Computed values

Experimentally, InTe (P63/mmc) has a band gap of 2.1 eV (film, 1 layer, scanning tunnelling spectroscopy). GW (G₀W₀@PBE) predicts that InTe [P63/mmc, No. 194] (remark: doubtful: the step to a band edge, which was taken from another method's bands, may not hold here) has a theoretical band gap of 0.67 eV.
PBEsol gives ordered InGa0.5Al0.5O3 [P-6m2, No. 187] (remark: doubtful) a mh* (harmonic average over directions) of 1.792 m₀.